First-principles data

DFT (PBE) predicts that Al3P2As(010) surface [Imm2] (11.8 Å thick layer) has an electron affinity χ of 4.40 eV.
MACE-MPA-0 (machine-learned potential) gives Pd5PtGe3 [Amm2] a wavenumber of the lowest-lying optical phonon at the Brillouin zone centre (negative if imaginary) of 53.35 cm^-1.
DFT (PBEsol) predicts that TaHgS2(11-20) surface [R-3m] (6.6 Å thick layer) has a surface energy σ of 0.64 J/m2.
DFT-LDA predicts that a (110) film of IrV (about 8 Å thick) has a density of states within about 0.2 eV of the Fermi energy of 1.324 states/eV per atom.
r2SCAN meta-GGA predicts that MgCdSTe(11-20) surface [R3m] (6.5 Å thick layer) has an ionization energy of 5.97 eV.
DFT-LDA gives As_{Ge} in Si4GeSn3 [Cm] (1/4 substitution) (remark: doubtful: it includes the strain energy of another functional's geometry) an energy of substitution of 0.44 eV.
PET-OMat-S (machine-learned potential) predicts that PdAs2 [C2/c] has a formation energy from the elements of -0.26 eV/atom.
DFT (PBE) predicts that InAlPAs [R3m] has a mean atomic volume of 24.9 A^3/atom.
PBE+D3(BJ) predicts that Bi4S5Te [C2/m] has a mean atomic volume of 26.8 A^3/atom.
DFT-LDA gives neutral Ge_{Sn} in SnGeO4 [Cmmm] (24-atom supercell, elemental reference states) (remark: doubtful: it includes the strain energy of another functional's geometry) a formation enthalpy of 0.02 eV.
DFT (PBEsol) predicts that a (10-10) film of BP (about 8 Å thick, with In for the outermost B) has a density of states within about 0.2 eV of the Fermi energy of 0.368 states/eV per atom.
MACE-MPA-0 (machine-learned potential) predicts that zincblende GdO(110) surface (5.7 Å thick layer) (remark: not the ground state) has a surface energy σ of 0.57 J/m2.
MACE-MPA-0 (machine-learned potential) predicts that CoNiTe4 [P-3m1] has a bulk modulus K of 48 GPa.
SevenNet-l3i5 (machine-learned potential) predicts that the (10-10) face of zincite (ZnO) (8.4 Å thick layer) has a surface energy σ of 0.84 J/m2.
r2SCAN meta-GGA gives a neutral Ti vacancy in D019 Ti3Ga [P63/mmc] (24-atom cell, Ti-rich) a formation enthalpy of 2.02 eV.
r2SCAN meta-GGA predicts that Mo5As4 [I4/m] has a density of states within about 0.2 eV of the Fermi energy of 0.418 states/eV per atom.
DFT-LDA predicts that the (100) surface of Ni2GeSi [Pmn21] (6.7 Å film) has a vacuum work function of 4.69 eV.
DFT (PBEsol) gives IrAgTe4(010) surface [P2_1/c] (9.9 Å thick layer) a density of states within about 0.2 eV of the Fermi energy of 0.325 states/eV per atom.
DFT (PBE) predicts that a neutral O interstitial in O'3-NaNiO2 [C2/m] (36-atom cell) has a maximum displacement of a host atom from its unrelaxed position of 0.390 Å.
DFT (PBE) gives PtPd(110) surface [I4_1/amd] (8.4 Å thick layer) a vacuum work function of 5.15 eV.
DFT (PBEsol) gives Hf2TiC3(110) surface [I4/mmm] (6.8 Å thick layer) a density of states within about 0.2 eV of the Fermi energy of 0.199 states/eV per atom.
EAM (force field) predicts that Fe2CoAl [P4/mmm] (remark: doubtful: it relaxed to a cell whose proportions differ from the given one's by over 8%) has a polycrystalline shear modulus in the Voigt-Reuss-Hill approximation of 55.17 GPa, a Young's modulus (Voigt–Reuss–Hill average) of 145.0 GPa, a c11 of 194.7 GPa, a c12 of 124.3 GPa, a c13 of 113.4 GPa and a c33 of 127.5 GPa.
HSE06 hybrid DFT gives LiCuH2 [I-42d] a calculated band gap of 3.01 eV.
As measured, Ni2SbTe2 (P63/mmc) has a volume of 20.63 Å³/atom (diffraction). DFT (PBE) predicts that Ni2SbTe2 [P6_3/mmc] has a mean atomic volume of 21.5 A^3/atom.